Computed values

* B2 WMo, initially P4/mmm: r2SCAN meta-GGA density of states within about 0.2 eV of the Fermi level 0.475 states/eV per atom, energy relative to the CsCl type structure 3.20 meV/atom
* beryllium titanium iron carbide Be₂Ti₃FeC (space group Fd3̄m): DFT (PBE) largest spin moment on one atom 0.590 μB
* yttrium scandium aluminum oxide YScAl₂O₆ (space group R3): DFT (PBEsol) volume 10.6 Å³/atom
* Ba3NAs (space group Pm-3m), +0.5% uniaxial strain along [111]: PET-OMat-S (machine-learned potential) volume 33.1 Å³/atom
* GeSiO₄ (space group C2): DFT (PBEsol) mean electron mass 0.57 m_e
* In₂S₃ (indium(III) sulfide) (space group R3̄c): PET-MAD-S 1.6 (machine-learned potential) volume 22.2 Å³/atom; vs observed: volume 21.83 Å³/atom (diffraction)
* GeSnO₄ (space group Cmmm): r2SCAN meta-GGA volume 10.7 Å³/atom
* Pt2Ni2GeSi3 (space group Pm): PET-OMat-S (machine-learned potential) bulk modulus 157 GPa
* cadmium mercury iodide CdHgI₄ (space group P4̄m2): PBE+D3(BJ) lowest optical phonon at the zone centre (negative if imaginary) 16.73 cm⁻¹, mean electronic relative permittivity 5.349, long-wavelength refractive index (mean over directions) 2.313
* indium aluminum gallium oxide In₃Al₂GaO₆, ultrathin sheet: HSE06@PBE (remark: doubtful) ionization energy 5.55 eV
* CsLiSO₄ (lithium cesium sulfate) (space group P6₃): PBEsol+D3 energy of formation -2.04 eV/atom
* FeB-type titanium monosilicide (space group Pnma): PET-OMAD-S (machine-learned potential) volume 14.5 Å³/atom
* Sn₂SbNbO₆ (space group Pmm2): DFT (PBE) calculated band gap 0.00 eV
* scandium copper gallium oxide ScCu₂GaO₄ (space group P3̄m1): DFT (PBEsol) calculated smallest direct gap 1.272 eV
* vanadium niobium oxide VNbO₄ (space group I4̄m2), FM spin arrangement: DFT (PBEsol) density of states within about 0.4 eV of the Fermi level 0.524 states/eV per atom, spin polarisation near the Fermi level 86.69 %, largest spin moment on one atom 1.646 μB
* TaTe₂ (tantalum ditelluride) (space group P6₃mc): DFT (PBE) density of states within about 0.4 eV of the Fermi level 0.679 states/eV per atom
* In2TeS (space group Ima2), at 4 GPa: DFT (PBE) volume 26.7 Å³/atom
* AuTlAsCl (space group P3m1), pressure: 2 GPa: rev-vdW-DF2 volume 28.7 Å³/atom
* CaFeF4 (space group I4/mcm): r2SCAN meta-GGA calculated gap between filled and empty bands at the mesh's k-points, which can be wider than the band gap (0 if under 0.1 eV) 1.11 eV
* beta-chromium(III) phosphate: SCAN (remark: not the ground state) hole mass (harmonic mean over directions) 2.231 m_e, largest spin moment on one atom 2.837 μB; vs observed: ordered moment 2.55 μB (for Cr, 5 K, powder neutron diffraction)
* Na₄Mn₄PAs₃ (space group P4mm): SevenNet-l3i5 (machine-learned potential) (remark: doubtful: it relaxed to a cell whose proportions differ from the given one's by over 8%) energy of formation -0.35 eV/atom
* Cr2W3N5 (space group P-6m2): DFT (PBE) density of states within about 0.2 eV of the Fermi level 0.666 states/eV per atom
* Ag-Ni-Sn compound Ag₅NiSn₂ (space group Pmm2), pressure: 3 GPa: vdW-DF2 volume 20.2 Å³/atom
* GeSb₂Te₄ (GST124), ultrathin sheet: PBEsol+SOC electron affinity 4.47 eV
* cubic yttria (space group Ia3̄), -3% (001) biaxial strain: DFT (PBEsol) density 5.280 g/cm³, mean distance to the nearest neighbour 2.213 Å, shortest distance from Y to its first shell of neighbours 2.204 Å, longest distance from Y to its first shell of neighbours 2.315 Å, strain normal to the (001) plane 2.998 %; vs observed: unstrained Y2O3 (Ia-3): density 5.01 g/cm³ (theoretical density)
* FeCO3 (space group R-3c), on the lattice of CoCO3: DFT (PBE) density of states within about 0.2 eV of the Fermi level 0.814 states/eV per atom, spin polarisation near the Fermi level -100 %, largest spin moment on one atom 3.576 μB; vs observed: unstrained FeCO3 (calcite type, R-3c): ordered moment 5 μB (for Fe, neutron diffraction)
* indium gallium nitride In₂Ga₃N₅ (space group C2), -3% uniaxial strain parallel to [010]: HSE06@PBE calculated smallest direct gap 1.701 eV; vs observed: In2Ga3N5 (alloy, P63mc): band gap 2.05 eV (film, optical transmission)
* molybdenum zirconium nitride MoZrN₂ (space group P4/mmm): DFT (PBE) volume 11.2 Å³/atom
* indium gallium phosphide InGa₄P₅ (space group R3m): SCAN calculated smallest direct gap 1.462 eV
* manganese cobalt tungsten oxide MnCoW₂O₈ (space group P2), -1.5% uniaxial strain parallel to [001]: DFT (PBEsol) longest distance from O to its first shell of neighbours 2.130 Å, mean transverse strain 0.479 %
* In2GaAlO4 (space group P-3m1): r2SCAN meta-GGA volume 12.3 Å³/atom
* aluminum gallium nitride Al₃GaN₄ (space group Pm3̄m), +1.5% (001) biaxial strain: HSE06@PBE calculated smallest direct gap 3.007 eV; vs observed: Al0.75Ga0.25N (alloy, wurtzite, P63mc): band gap 5.25 eV (film, 300 K, deep-UV photoluminescence)